Relaxed structures from a DFT study of Mg on Ga's site in Ga2O3 (C2/m)

They can include metastable forms and reference structures, such as a clean host or a free molecule. Learned potentials proposed many of the starting structures, and made any amorphous part.

A periodic cell (Ga31MgO48, charge +1), relaxed in r2SCAN with forces of up to 0.18 eV/Å left:
80
Lattice="7.5168 1.5199 -5.6385 -6.1282 7.5993 -0.0024 4.7396 7.5993 5.6432" pbc="T T T"
O 3.469 6.078 -5.249
Ga 5.387 5.92 -4.8
Ga 5.324 2.991 -4.591
O 1.087 7.546 -4.272
O 7.254 2.999 -4.193
Ga 2.088 9.058 -4.181
Ga 2.117 6.042 -3.957
Ga 8.251 4.543 -3.944
O 4.978 4.563 -3.479
O 4.96 1.507 -3.434
O 4.342 8.036 -3.026
O 3.065 8.684 -2.533
O 2.556 3.023 -2.236
O 2.559 6.001 -2.179
O 8.717 7.608 -2.196
O 2.536 12.173 -2.155
Ga 5.416 4.581 -1.69
Ga -0.697 9.139 -1.663
Ga 5.399 10.681 -1.708
Ga -0.698 6.085 -1.628
Ga 5.42 7.671 -1.472
O 0.276 4.545 -1.359
O 6.392 6.137 -1.441
O 0.34 7.62 -1.419
O 6.433 9.171 -1.372
O 0.349 10.655 -1.437
O 6.426 12.171 -1.35
Ga 2.238 1.505 -1.084
Ga 8.353 9.137 -1.063
Ga 2.194 4.499 -1.038
Ga 8.329 6.135 -1.039
Ga 2.206 7.478 -0.999
Ga 2.156 10.803 -0.856
O 4.109 4.563 -0.36
O -2.029 9.199 -0.398
O 4.054 10.622 -0.383
O -2.014 6.004 -0.279
O 4.051 7.585 -0.258
O 10.238 9.11 -0.34
O 4.088 13.672 -0.336
O -4.112 7.597 0.218
O 2.009 9.131 0.226
O 2.012 3.051 0.342
O 8.161 7.608 0.345
O 8.181 10.635 0.341
O 2.024 6.041 0.368
O 2.018 12.231 0.411
Mg -2.237 7.692 1.016
Ga -2.194 10.651 1.029
Ga 3.908 6.07 1.09
Ga 3.911 9.118 1.057
Ga 3.946 12.191 1.074
Ga 3.915 15.184 1.059
O -0.265 10.642 1.345
O -0.324 4.549 1.436
O 5.825 6.095 1.368
O -0.295 7.574 1.404
O 5.822 9.102 1.359
O 5.838 12.142 1.374
Ga 0.685 9.092 1.63
Ga 6.834 10.617 1.636
Ga 0.695 6.08 1.679
Ga 6.844 7.598 1.671
Ga 0.666 12.174 1.714
O 3.566 4.569 2.214
O 3.508 7.615 2.218
O -2.631 9.247 2.208
O 3.542 10.643 2.171
O 3.568 13.683 2.238
O 1.191 9.122 3.402
O 1.252 15.174 3.408
O 1.19 12.151 3.465
Ga 4.074 10.613 3.924
Ga 4.039 7.589 3.97
Ga -2.095 12.161 3.987
O 5.053 9.1 4.243
O -1.083 13.674 4.25
Ga 0.8 10.609 4.568
Ga 0.835 13.683 4.594
O 2.73 10.556 5.236

A periodic cell (Ga63MgO96, charge +1), relaxed in r2SCAN:
160
Lattice="0 -12.1589 0 10.8679 0 5.6456 -2.7772 -6.0795 11.2817" pbc="T T T"
O -0.284 -7.636 1.391
O -0.293 -4.582 1.368
O -0.307 -1.578 1.373
Ga 0.691 -12.222 1.46
O -0.268 -10.683 1.463
Ga 0.7 -6.106 1.647
Ga 0.743 -9.147 1.687
Ga 0.723 -3.083 1.679
O 3.486 -10.51 2.222
O 3.552 -7.573 2.213
O 3.577 -4.525 2.152
O 2.957 -1.075 2.615
O 1.679 -12.595 3.099
O 1.201 -6.09 3.418
O 1.161 -9.129 3.482
O 1.19 -3.115 3.455
Ga 4.027 -10.577 3.94
Ga 4.011 -4.522 3.945
Ga 4.051 -7.57 3.982
O -1.025 -13.673 4.195
O -1.03 -10.669 4.224
O 5.005 -2.976 4.181
Ga 4.045 -1.438 4.157
O 5.049 -12.092 4.28
O 5.048 -9.084 4.295
O 5.028 -6.033 4.25
Ga 0.835 -13.799 4.638
Ga 6.968 -12.137 4.589
Ga 6.959 -9.107 4.596
Ga 0.826 -7.566 4.596
Ga 6.938 -6.067 4.598
Ga 0.82 -4.605 4.608
Ga 6.94 -3.027 4.593
Ga 0.788 -10.492 4.776
O 8.858 -12.161 5.298
O 2.684 -10.653 5.268
O 8.852 -9.127 5.3
O 2.713 -7.601 5.301
O 8.83 -6.076 5.288
O 2.715 -4.556 5.292
O 8.827 -3.044 5.289
O 2.679 -13.693 5.378
O 0.639 -12.155 5.873
O 6.796 -10.638 5.998
O 6.787 -7.595 5.998
O 0.662 -6.083 5.994
O 6.765 -4.542 5.985
O 0.644 -3.067 6.015
O 6.768 -1.514 5.988
O 0.649 -9.065 6.062
Ga 2.544 -12.167 6.7
Ga 8.677 -10.646 6.689
Ga 2.573 -9.088 6.715
Ga 8.676 -7.608 6.687
Ga 2.556 -6.082 6.705
Ga 8.662 -4.566 6.684
Ga 2.535 -3.055 6.738
Ga 8.652 -1.536 6.681
O -1.674 -13.678 6.953
O 4.449 -12.163 7.013
O -1.662 -10.633 6.977
O 4.462 -9.126 7.032
O -1.693 -7.589 7.017
O 4.458 -6.083 7.019
O -1.694 -4.57 7.008
O 4.454 -3.029 7
Ga -0.714 -15.206 7.301
Ga 5.46 -13.677 7.324
Ga -0.686 -12.165 7.259
Ga 5.466 -10.647 7.299
Ga -0.718 -9.102 7.347
Ga 5.461 -7.599 7.311
Ga -0.683 -6.078 7.292
Ga 5.443 -4.555 7.306
O 8.307 -12.17 7.843
O 2.16 -10.64 7.814
O 8.307 -6.089 7.842
O 8.3 -3.049 7.847
O 2.142 -13.668 7.866
O 8.318 -9.135 7.851
O 2.197 -7.593 7.879
O 2.19 -4.569 7.857
O -0.225 -12.168 9.035
O -0.158 -6.088 9.042
O -0.229 -15.187 9.058
O 5.948 -13.678 9.084
O 5.919 -10.643 9.078
O -0.21 -9.123 9.101
O 5.919 -7.599 9.085
O 5.921 -4.56 9.077
Ga 2.649 -13.682 9.633
Ga 8.785 -12.173 9.613
Ga 2.688 -10.656 9.568
Ga 8.801 -9.133 9.618
Ga 8.768 -6.089 9.618
Ga 2.655 -4.544 9.638
Ga 8.798 -3.046 9.613
Ga 2.648 -7.594 9.665
O 3.67 -15.187 9.885
O 3.666 -12.17 9.885
O 3.64 -9.128 9.924
O 9.783 -7.603 9.919
O 3.642 -6.073 9.935
O 9.779 -4.575 9.911
Ga -0.547 -16.714 10.204
Ga 5.569 -15.199 10.237
Ga -0.583 -13.683 10.225
Ga 5.568 -12.162 10.238
Ga -0.605 -10.669 10.202
Ga 5.565 -9.121 10.232
Ga -0.562 -7.582 10.227
Ga 5.554 -6.075 10.239
O 1.323 -10.705 10.85
O 1.308 -16.633 10.89
O 7.464 -15.19 10.921
O 1.307 -13.664 10.925
O 7.463 -12.151 10.921
O 7.462 -9.133 10.921
O 7.439 -6.083 10.929
O 1.318 -7.66 11
O -0.763 -6.077 11.511
O -0.761 -15.176 11.617
O 5.398 -13.67 11.633
O -0.744 -12.148 11.613
O 5.384 -10.631 11.635
O 5.388 -7.615 11.633
O 5.386 -4.553 11.636
O -0.715 -9.119 11.658
Ga 1.207 -9.259 12.11
Ga 1.144 -15.182 12.32
Ga 7.274 -13.678 12.324
Ga 1.147 -12.187 12.321
Ga 7.277 -10.635 12.323
Ga 7.27 -7.595 12.322
Mg 1.119 -5.972 12.301
Ga 7.264 -4.559 12.327
O 3.059 -12.147 12.643
O 3.064 -15.186 12.656
O 3.018 -9.087 12.695
O 3.045 -6.087 12.731
Ga 4.038 -16.726 12.949
Ga 4.062 -13.669 12.944
Ga 4.047 -10.621 12.943
Ga 4.068 -7.572 12.955
O 6.929 -15.193 13.484
O 6.923 -12.153 13.473
O 6.924 -9.119 13.479
O 6.897 -6.08 13.48
O 4.55 -16.697 14.721
O 4.536 -13.659 14.72
O 4.517 -10.619 14.717
O 4.549 -7.593 14.732
Ga 7.395 -6.081 15.241
Ga 7.398 -15.202 15.261
Ga 7.372 -12.16 15.251
Ga 7.374 -9.114 15.259
O 8.392 -16.723 15.549
O 8.38 -13.67 15.534
O 8.372 -10.637 15.534
O 8.389 -7.604 15.539

A periodic cell (Ga31MgO48, charge +1), relaxed in HSE06 with forces of up to 0.24 eV/Å left:
80
Lattice="7.5168 1.5199 -5.6385 -6.1282 7.5993 -0.0024 4.7396 7.5993 5.6432" pbc="T T T"
O 3.475 6.071 -5.238
Ga 5.397 5.904 -4.826
Ga 5.329 2.981 -4.595
O 1.095 7.549 -4.278
O 7.265 2.997 -4.199
Ga 2.095 9.059 -4.187
Ga 2.119 6.05 -3.951
Ga 8.246 4.541 -3.941
O 5.011 4.553 -3.489
O 4.984 1.503 -3.434
O 4.318 8.049 -3.001
O 3.074 8.661 -2.558
O 2.534 3.023 -2.238
O 2.536 6.002 -2.17
O 8.692 7.609 -2.196
O 2.506 12.181 -2.149
Ga 5.421 4.582 -1.696
Ga -0.686 9.141 -1.663
Ga 5.395 10.68 -1.703
Ga -0.684 6.086 -1.626
Ga 5.406 7.671 -1.472
O 0.277 4.546 -1.355
O 6.377 6.143 -1.439
O 0.338 7.621 -1.407
O 6.419 9.168 -1.369
O 0.345 10.658 -1.43
O 6.413 12.17 -1.34
Ga 2.243 1.501 -1.093
Ga 8.343 9.138 -1.065
Ga 2.197 4.495 -1.032
Ga 8.321 6.141 -1.037
Ga 2.201 7.472 -0.986
Ga 2.147 10.812 -0.843
O 4.11 4.564 -0.368
O -2.027 9.205 -0.414
O 4.045 10.628 -0.391
O -2.01 5.995 -0.296
O 4.045 7.587 -0.257
O 10.235 9.109 -0.347
O 4.082 13.671 -0.342
O -4.107 7.596 0.218
O 2.008 9.134 0.236
O 8.181 10.634 0.345
O 2.016 3.055 0.353
O 2.026 6.046 0.383
O 8.16 7.607 0.352
O 2.017 12.234 0.427
Mg -2.227 7.697 1.013
Ga -2.19 10.655 1.029
Ga 3.913 6.073 1.101
Ga 3.914 9.12 1.054
Ga 3.954 12.194 1.074
Ga 3.92 15.181 1.06
O 5.828 9.106 1.349
O -0.258 10.64 1.342
O -0.32 4.544 1.424
O 5.829 6.093 1.368
O -0.286 7.572 1.399
O 5.846 12.149 1.367
Ga 0.679 9.088 1.629
Ga 6.827 10.622 1.63
Ga 0.686 6.074 1.678
Ga 6.835 7.598 1.665
Ga 0.658 12.173 1.718
O 3.591 4.573 2.219
O 3.532 7.62 2.223
O -2.61 9.253 2.209
O 3.57 10.644 2.169
O 3.596 13.682 2.239
O 1.162 9.119 3.404
O 1.23 15.171 3.401
O 1.158 12.149 3.47
Ga 4.088 10.613 3.923
Ga 4.045 7.594 3.976
Ga -2.09 12.165 3.995
O 5.054 9.101 4.246
O -1.089 13.677 4.259
Ga 0.785 10.604 4.564
Ga 0.835 13.684 4.594
O 2.729 10.546 5.213

A periodic cell (Ga31MgO48, charge +1), relaxed in DD-RSH-CAM with forces of up to 0.39 eV/Å left:
80
Lattice="7.5168 1.5199 -5.6385 -6.1282 7.5993 -0.0024 4.7396 7.5993 5.6432" pbc="T T T"
O 3.48 6.067 -5.228
Ga 5.401 5.893 -4.842
Ga 5.336 2.98 -4.603
O 1.106 7.549 -4.288
O 7.278 2.989 -4.209
Ga 2.104 9.053 -4.191
Ga 2.116 6.048 -3.951
Ga 8.236 4.54 -3.942
O 5.048 4.547 -3.493
O 5.023 1.502 -3.441
O 4.328 8.062 -2.986
O 3.058 8.645 -2.563
O 2.495 3.02 -2.233
O 2.502 6 -2.166
O 8.653 7.612 -2.19
O 2.47 12.185 -2.146
Ga 5.427 4.583 -1.696
Ga -0.682 9.141 -1.665
Ga 5.399 10.679 -1.701
Ga -0.676 6.084 -1.63
Ga 5.399 7.676 -1.46
O 6.366 6.148 -1.43
O 0.335 7.622 -1.4
O 6.41 9.167 -1.358
O 0.34 10.658 -1.421
O 0.272 4.544 -1.35
O 6.407 12.168 -1.335
Ga 2.235 1.499 -1.089
Ga 8.335 9.14 -1.057
Ga 2.191 4.493 -1.027
Ga 8.315 6.142 -1.032
Ga 2.197 7.467 -0.977
Ga 2.14 10.822 -0.828
O 4.103 4.562 -0.38
O 10.229 9.11 -0.356
O -2.033 9.21 -0.43
O 4.038 10.632 -0.399
O 4.078 13.674 -0.354
O -2.015 5.984 -0.315
O 4.035 7.589 -0.257
O -4.097 7.593 0.218
O 2.013 9.139 0.25
O 2.02 3.061 0.365
O 2.031 6.048 0.396
O 8.168 7.604 0.36
O 8.185 10.63 0.358
O 2.023 12.233 0.44
Mg -2.221 7.708 1.004
Ga -2.188 10.658 1.022
Ga 3.918 6.075 1.095
Ga 3.919 9.12 1.054
Ga 3.963 12.198 1.068
Ga 3.931 15.18 1.053
O 5.834 9.104 1.345
O -0.255 10.643 1.335
O -0.318 4.546 1.415
O 5.834 6.094 1.36
O -0.279 7.572 1.394
O 5.854 12.149 1.363
Ga 0.671 9.093 1.631
Ga 6.822 10.621 1.631
Ga 0.682 6.073 1.679
Ga 6.833 7.598 1.661
Ga 0.652 12.175 1.715
O 3.631 4.576 2.214
O 3.566 7.62 2.222
O -2.57 9.257 2.206
O 3.609 10.645 2.164
O 3.633 13.683 2.233
O 1.123 9.119 3.409
O 1.195 15.172 3.401
O 1.117 12.147 3.472
Ga 4.093 10.612 3.923
Ga 4.049 7.593 3.978
Ga -2.083 12.165 3.995
O 5.046 9.1 4.254
O -1.094 13.678 4.267
Ga 0.779 10.603 4.573
Ga 0.831 13.683 4.594
O 2.725 10.546 5.198

A periodic cell (Ga31MgO48, charge +1, net moment 2 μB), relaxed in DD-RSH-CAM:
80
Lattice="7.5168 1.5199 -5.6385 -6.1282 7.5993 -0.0024 4.7396 7.5993 5.6432" pbc="T T T"
O 3.44 6.083 -5.245
Ga 5.348 5.982 -4.734
Ga 5.314 3.014 -4.607
O 7.22 3.053 -4.279
O 1.085 7.591 -4.278
Ga 8.192 4.574 -3.977
Ga 2.056 6.068 -3.992
Ga 2.051 9.12 -4.007
O 5.016 4.553 -3.476
O 4.998 1.514 -3.447
O 5.055 7.54 -3.344
O 2.492 3.051 -2.195
O 2.511 6.108 -2.215
O 8.657 7.583 -2.191
O 2.535 9.114 -2.225
O 2.536 12.14 -2.209
Ga 5.445 4.561 -1.705
Ga -0.703 6.069 -1.669
Ga -0.706 9.134 -1.674
Ga 5.487 7.582 -1.465
Ga 5.477 10.646 -1.475
O 0.289 4.561 -1.361
O 6.443 6.06 -1.366
O 0.251 7.605 -1.351
O 6.433 9.116 -1.363
O 0.287 10.645 -1.381
O 6.421 12.171 -1.354
Ga 2.188 4.581 -1.061
Ga 2.194 1.52 -1.032
Ga 8.355 6.065 -1.034
Ga 2.164 7.609 -1.045
Ga 8.364 9.111 -1.044
Ga 2.185 10.631 -1.047
O 4.095 4.601 -0.413
O -2.049 5.985 -0.395
O 10.22 9.116 -0.363
O -2.053 9.218 -0.397
O 4.09 13.661 -0.376
O 4.067 7.609 -0.333
O 4.064 10.627 -0.338
O 2.047 3.054 0.395
O 2.046 6.082 0.361
O -4.12 7.593 0.359
O 8.173 7.596 0.374
O 2.037 9.12 0.357
O 8.165 10.636 0.366
O 2.035 12.15 0.371
Mg -2.152 7.593 0.85
Ga -2.167 10.748 0.903
Ga 3.926 15.188 1.042
Ga 3.923 6.109 1.064
Ga 3.913 9.12 1.083
Ga 3.913 12.162 1.059
O -0.309 4.584 1.39
O 5.843 6.094 1.355
O -0.279 7.594 1.429
O 5.845 9.113 1.356
O -0.308 10.621 1.376
O 5.832 12.142 1.359
Ga 0.714 6.095 1.667
Ga 6.839 7.601 1.684
Ga 0.699 9.104 1.659
Ga 6.827 10.633 1.672
Ga 0.676 12.159 1.657
O 3.635 4.57 2.175
O 3.597 7.609 2.223
O 3.603 10.641 2.207
O 3.61 13.675 2.199
O -2.463 9.182 2.284
O 1.124 9.117 3.44
O 1.09 12.154 3.437
O 1.143 15.199 3.453
Ga 4.058 7.599 3.994
Ga 4.073 10.634 3.966
Ga -2.089 12.162 3.958
O 5.034 9.117 4.271
O -1.109 13.672 4.266
Ga 0.812 10.631 4.577
Ga 0.794 13.68 4.611
O 2.703 10.611 5.234
